According to r2SCAN+rVV10, SnTiSe4 (tin titanium selenide) [I-4, no. 82] (remark: doubtful: it includes the strain energy of another functional's geometry) has a formation energy from the elements of -0.67 eV atom⁻¹.
At the PBE+D3(BJ) level, ZrSnSe4 (zirconium tin selenide) [P2/m, no. 10] shows an average distance from Se to its 3 nearest neighbors of 2.719 Å.
According to optB88-vdW, NbMoS4 (niobium molybdenum sulfide) [Cm, no. 8] (remark: doubtful) has a density of states within about 0.4 eV of the Fermi energy of 0.460 states/eV per atom.
At the MACE-MPA-0 (machine-learned potential) level, C4HfNbTa2V2 [Pc, no. 7] (periodic 2/2 multilayer) shows a compression modulus of 252 GPa.
At the PBE+D3(BJ) level, a sheet of CdCl2 (two layers, parallel, Cl over Cl) shows a cell parameter a of 3.843 Å, an average nearest-neighbour interatomic distance of 2.654 Å, a vertical distance between the top and bottom atoms of 9.453 Å and a center-to-center interlayer distance of 6.538 Å.
According to PBE, IrCu3 [R-3m] has a volume of 12.8 A^3/atom.
At the MACE-MPA-0 (machine-learned potential) level, GeNiPdSi [Pm, no. 6] (periodic 1/1 multilayer) shows a formation energy from the elements of -0.40 eV atom⁻¹.
At the revPBE level, S4Se4Sn2WZr [C2/m, no. 12] (periodic 1/1 multilayer) shows a density of states within about 0.4 eV of the Fermi energy of 0.431 states/eV per atom.
According to LDA, a nanosheet of SSeZr (parallel bilayer, S-on-Se stacking) (remark: doubtful) has an electron affinity (EA) of 5.64 eV.
According to mBJ, ordered Zr0.5Hf0.5O2 [Cmmm, no. 65] has an effective mass of electrons of 0.95 m₀.
According to MACE-MPA-0 (machine-learned potential), As2SSc2SeZr [Pmmm, no. 47] (periodic 1/1 multilayer) has a volume of 22.0 A^3/atom.
At the PBEsol level, Cu2ScGaO4 [P-6m2] (2 + 2 superlattice) shows an effective mass of electrons of 0.59 m₀.
According to LDA, BaO6SnSrTi [P4/mmm, no. 123] (periodic 2/2 multilayer) has a formation energy from the elements of -3.08 eV atom⁻¹.
According to PBEsol, HgS4SiZn [I-4, no. 82] has an effective mass of electrons of 0.24 m₀.
According to PBE, ordered Hf0.5Zr0.5 [P-6m2, no. 187] (periodic 3/3 multilayer) has a ρλ along the c-axis of 17.98 10⁻¹⁶ Ω m².
At the PBE level, ordered Cd0.75Hg0.25Se0.5Te0.5 [P3m1, no. 156] (remark: doubtful: it includes the strain energy of another functional's geometry) shows a formation energy from the elements of -0.43 eV atom⁻¹.
According to PBE+D3(BJ), a sheet of VTeSe (two layers, turned 180°, Se over V) has a maximum site-projected spin moment of 0.908 μ_B and an interlayer binding energy of the bilayer of 0.582 J/m².
According to HSE06@PBE, ordered Mg0.5Zn0.5S0.5Se0.25Te0.25 [P1, no. 1] (periodic 2/2 multilayer) has a calculated energy band gap of 2.26 eV.
At the PBEsol level, FeNiB2 (iron nickel boride) [P21/c, no. 14] (periodic 2/2 multilayer) shows an average distance from Fe to its 7 nearest neighbors of 2.098 Å and an average distance from Ni to its 7 nearest neighbors of 2.123 Å.
At the PBE0 level, CdMgZn2Se4 [P-42m] shows a calculated energy band gap of 2.90 eV.
At the PBEsol level, alpha-Ti [P63/mmc] shows a volume of 16.7 A^3/atom. Measurements on it find a volume of 17.66 Å³/atom (diffraction).
At the PBE level, AlP4Sb3 [Pmm2, no. 25] shows a density of states within about 0.4 eV of the Fermi energy of 0.214 states/eV per atom.
According to PBE+D3(BJ), a sheet of MoSe2 (two layers, turned 180°, Se over Se) has an interlayer binding energy of the bilayer of 0.363 J/m².
According to HSE06@PBE, a sheet of MoTe2 (two layers, turned 180°, Te over a hollow) has an ionization potential (IP) of 4.97 eV.
At the LDA level, Ta6SnSb (tantalum tin antimonide) [F4132, no. 210] (periodic 2/2 multilayer) (remark: doubtful) shows a density of states within about 0.4 eV of the Fermi energy of 0.684 states/eV per atom.
At the LDA level, ordered KSn0.5Ge0.5Sb [P3m1, no. 156] (periodic 1/1 multilayer) (remark: doubtful: the gap is so narrow that the bands may be inverted) shows an effective mass of electrons of 0.49 m₀.
According to PET-OMAD-S (machine-learned potential), HgTe [P3221] has a volume of 29.9 A^3/atom. When HgTe (F-43m) is measured, the volume is 34.01 Å³/atom (diffraction).
At the PBE+D3+SOC level, AlAsGaN [P3m1, no. 156] shows a density of states within about 0.4 eV of the Fermi energy of 0.109 states/eV per atom.
At the r2SCAN+D3(BJ) level, rock-salt NaCl [Fm-3m] shows an effective mass of electrons of 0.40 m₀.
According to r²SCAN, NbMoN2 (niobium molybdenum nitride) [P-3m1, no. 164] has a calculated energy band gap of 0.00 eV.
At the SCAN level, a nanosheet of ordered In0.5Ga0.5S (double layer, 180° relative rotation, S facing a hollow of the other layer) (remark: doubtful) shows an ionization potential (IP) of 5.86 eV.
According to PBE+D3(BJ), W2ReMoSe8 (tungsten rhenium molybdenum selenide) [P-6m2, no. 187] (periodic 1/1 multilayer) has a net magnetic moment μ of 0.03 μ_B/atom.